Task: estimate the HSE06 result for Sb3GaPAs3 [Cm].
Answer: computed Eg 0.00 eV

Task: estimate the SCAN+rVV10 result for CoCrF6 [R-3] (remark: doubtful: it includes the strain energy of another functional's geometry).
Answer: ΔEf -2.64 eV atom⁻¹

Q: What does r²SCAN give for Ni2FeCa4C5 [C2/m] (biaxial ε∥ = +3%, (001) plane) (remark: not the ground state)?
A: The net spin moment is 0.19 μB/atom.

Q: What does HSE06 give for GaAlP2Te4Se4 [P1] (under uniaxial strain of +0.5% in the [100] direction)?
A: The electron band mass is 0.61 m_0.

Task: estimate the LDA result for Ru2FeNb3Ti6 [Cmmm].
Answer: N(E) within ~0.4 eV of EF 0.892 states/eV per atom

Task: estimate the PBEsol result for Cd3SnSeTe3 [R3m].
Answer: ΔEf -0.30 eV atom⁻¹

Q: What does r²SCAN give for Fe2TiSi3 [Cmmm]?
A: The lowest Γ-point phonon frequency excluding acoustic modes (imaginary reported as negative) is 128.4 cm-1.

Q: What does SOGGA11 give for PtPd2Y3Li3Si3 [Cc]?
A: The ΔEf is -0.83 eV atom⁻¹.

Task: estimate the r2SCAN+rVV10 result for AuCu3-type Tl3Y [Pm-3m].
Answer: average Fermi velocity 7.510 10⁵ m/s

Q: What does MACE-MPA-0 (machine-learned potential) give for MgHf2Ni4Al [P-3m1]?
A: The atomic volume is 14.9 A^3/atom.

Q: What does HSE06 give for Zn2Cd3Se2Te3 [R3m] (shear strain of +2.25% between the [1-100] and [0001] directions)?
A: The computed Eg is 1.21 eV.

Task: estimate the r²SCAN result for NaRa2ReO6 [Fm-3m].
Answer: atomic volume 15.0 A^3/atom

Task: estimate the PET-OMAD-S (machine-learned potential) result for Ni4PdPtRu2 [Pmm2] (biaxial ε∥ = -2%, (010) plane).
Answer: total energy per atom referenced to zero strain 10.50 meV atom⁻¹ and average of the two in-plane principal stresses (tension taken as positive) -6.920 GPa

Task: estimate the HSEsol result for Co7Mn [P-6m2].
Answer: net spin moment 2.06 μB/atom

Task: estimate the LAK result for YCaSe2 [R-3m].
Answer: N(E) within ~0.2 eV of EF 0.386 states/eV per atom and average Fermi velocity 6.062 10⁵ m/s

Q: What does DD-r2SCANH give for germanium tetrafluoride [I-43m] (pressurized to 3 GPa)?
A: The computed Eg is 11.93 eV.

Q: What does revM11 give for Be2Br3I [Cm] (in the unit cell of Be2Cl3I)?
A: The computed Eg is 10.31 eV.

Q: What does HSE12 give for NaLiZnS2 [P3m1]?
A: The electron band mass is 0.23 m_0.

Task: estimate the r²SCAN result for Al4GaPAs4 [R3m] (shear strain of +3.38% between the [1-100] and [11-20] directions).
Answer: average nearest-neighbor distance 2.418 Å, d_min(Al–first shell) 2.374 Å and longest Al–neighbour distance in the first coordination sphere 2.460 Å

Q: What does TASK give for nitrosyl chloride [Pnma] (pressurized to 1 GPa)?
A: The computed Eg is 2.23 eV.

Q: What does vdW-DF2 give for Ga2TeSe [P-6m2]?
A: The atomic volume is 31.5 A^3/atom.

Q: What does PBEsol give for GaN4 [C2/m] (remark: without LO-TO splitting)?
A: The ω_max(Γ) is 1347 cm-1.

Q: What does HSE06 give for CuFeGe [Cmcm] (in the unit cell of FeCuSi)?
A: The computed Eg is 0.00 eV.

Task: estimate the TM result for epsilon-Fe3Ge (↑↑ spin arrangement).
Answer: atomic volume 11.7 A^3/atom
Experimentally, Fe3Ge (P63/mmc) has a volume of 12.21 Å³/atom (diffraction).